First-principles data

Calculations on LiCu2Al (Fm-3m) with DFT-PBEsol yield a formation energy of -0.2 eV per atom.
With DFT-PBEsol, we obtain for YLi2B2C (I4/mmm) a formation energy of -0.2 eV per atom.
Calculations on Al4 P3 Sb1 (P$\bar{4}$3m) with DFT-PBE yield a formation energy of -0.5 eV per atom.
Measurements on RuGa (Pm-3m) find a formation enthalpy of -70.8 kJ/mol (powder, high-temperature direct synthesis calorimetry). With DFT-PBE, we obtain for B2 RuGa (Pm$\bar{3}$m) (remark: doubtful: it includes the strain energy of another functional's geometry) a formation energy of -0.2 eV per atom.